First-principles data

* PbAgCs₂Br₆ [I4/m, no. 87]: GGA-PBEsol density 5.119 g/cm³, mean distance to the nearest neighbour 2.962 Å, lattice constant a 7.864 Å, lattice constant c 11.12 Å, mean distance from Br to its 2 nearest neighbours 2.781 Å
* Rh₆IrSc [Fm3̄m, no. 225], substitutional Lu impurity at the Sc site, substitution level 1/4: rMS-RPBEl (remark: doubtful: it includes the strain energy of another functional's geometry) substitution energy 0.6 eV
* BaBi2O6 [P-31m], (10-11) surface, 3.7 Å film: HSE ionization energy 7.6 eV
* PdCo₄Zr [F4̄3m, no. 216], substitutional Mn impurity at the Co site, substitution level 1/16: r²SCAN density of states within about 0.4 eV of the Fermi level 0.864 states/eV per atom, spin polarisation near the Fermi level -58.76 %, net spin moment of the cell 26.52 μB, largest spin moment on one atom 3.342 μB
* CoFeLa₂CGe₂ [Cm, no. 8]: PET-OMat-S (machine-learned potential) (remark: without LO-TO splitting) top optical phonon 838 cm-1
* AlGaSe₃ [C2/m, no. 12], two-dimensional (2D) nanosheet, 1 layer thick: vdW-DF-C09 (remark: doubtful: it includes the strain energy of another functional's geometry) energy of formation -0.6 eV/atom
* Zn₄SbP₃I₄ [Cm, no. 8]: HSE06+D3(BJ) (remark: doubtful: it includes the strain energy of another functional's geometry) energy of mixing from ZnSbI and ZnPI in the Cmcm structure -7.277 meV/atom
* Ti2CrCN2 [Immm], (010) surface, 8.3 Å film: HISS (remark: doubtful: it includes the strain energy of another functional's geometry) surface energy 1.6 J/m2
* Co₇Hf₄Ge₆ [Im3̄m, no. 229], substitutional vanadium impurity at the Co site (6-fold site), dopant: V, 7.14%: WC density of states within about 0.4 eV of the Fermi level 0.525 states/eV per atom
* Cu₅Ag₄ [C2/m, no. 12]: GGA-PBEsol energy of formation 0.1 eV/atom
* AgScCa₂Te₄ [P2/m, no. 10]: PET-OMAD-S (machine-learned potential) volume 28 Å³/atom
* CsKZn2As2 [P-3m1], (11-20) surface, 10.5 Å film: HSE electron affinity 2.3 eV
* MgZr3Pt2PdAl2 [Amm2], (010) surface, 18.6 Å film: HSE density of states within about 0.2 eV of the Fermi level 0.476 states/eV per atom
* TiRb₂F₅ [Immm, no. 71], (010) facet, t_film = 12.6 Å: LDA work function 2.3 eV
* Bi₂ScS₄Br [C2/m, no. 12], neutral antisite S on the Bi sublattice, 48-atom simulation cell: r²SCAN theoretical gap between filled and empty levels 0.516 eV
* In₂TeS [Pmn2₁, no. 31]: r²SCAN (remark: doubtful: it relaxed to a cell whose proportions differ from the given one's by over 8%) longitudinal speed of sound in a polycrystal 2.735 km/s, transverse speed of sound in a polycrystal 1.652 km/s, elastic Debye temperature 174.8 K
* huanzalaite (WMgO₄), substitutional Sc impurity at the W site, substitution level 1/4: MGGAC net spin moment of the cell 3.006 μB, largest spin moment on one atom 0.711 μB
* AgIrLa₂ [R3̄m, no. 166], (112̄0) facet, t_film = 4.2 Å: HSE work function 3.0 eV
* Ga₄Mn [R3̄m, no. 166]: HISS density of states within about 0.4 eV of the Fermi level 0.207 states/eV per atom, largest spin moment on one atom 2.970 μB; vs measured: Ga4Mn (Im-3m): ordered moment 0.8 μB (for Mn, at 1.5 K, by neutron powder diffraction, on a polycrystal)
* V₂K₄O₇ [C2/m, no. 12], substitutional Se impurity at the O site (site 1 of 3), dopant: Se, 3.57%: HSE lattice constant a 10.45 Å, lattice constant b 6.294 Å, lattice constant c 7.436 Å, mean distance from the doped site to its 2 nearest neighbours 2.400 Å, change in volume per atom 4.497 %
* Cu₃Ag₇ [P4/mmm, no. 123], (110) facet, t_film = 4.0 Å: r²SCAN mean distance to the nearest neighbour 2.660 Å, distance between the film's outermost nuclei 2.464 Å, shortest distance between two atoms 2.425 Å
* SnCo, film, in (101̄0) orientation,, about 10 Å thick, with silicon in place of the outermost tin: HSE density of states within about 0.2 eV of the Fermi level 0.277 states/eV per atom, spin polarisation near the Fermi level 22.07 %, largest spin moment on one atom 1.405 μB
* Cd₃MgS₂Te₂ [Cm, no. 8]: HSE theoretical band gap 1.7 eV
* Hf₂ScYP₄ [P2/m, no. 10]: r²SCAN+SOC density of states within about 0.4 eV of the Fermi level 0.324 states/eV per atom
* Ru3Cu2Al5 [P2/m]: r²SCAN+rVV10 density of states within about 0.4 eV of the Fermi level 0.265 states/eV per atom
* PtCaGe [P31m, no. 157], neutral Pt vacancy defect (next to 3 Ca and 6 Ge), 27-atom supercell, elemental reference states: r²SCAN defect formation energy 2.4 eV
* hexagonal Gd2O3 [P-3m1]: PET-OMat-S+D3(BJ) (machine-learned potential) volume 14 Å³/atom; vs measured: Gd2O3 (Ia-3): volume 15.80 Å³/atom (293 K, diffraction)
* GeSc₂Te₄ [I4̄m2, no. 119], (100) facet, t_film = 5.8 Å: LDA theoretical smallest direct gap 1.151 eV
* Y3Rh2Ag [P4/mmm], (110) surface, 9.6 Å film: GGA-PBEsol surface energy 1.2 J/m2
* Al₂PAs [Pmn2₁, no. 31], (100) facet, t_film = 3.9 Å: MS1 ionization energy 6.0 eV
* LaCN₂F [Cmcm, no. 63], (100) facet, t_film = 5.8 Å: r²SCAN electron affinity 1.6 eV
* alpha-Ti₂O₃, substitutional F impurity at the O site, dopant: F, 16.7%: vdW-DF3-opt2 density of states within about 0.4 eV of the Fermi level 0.409 states/eV per atom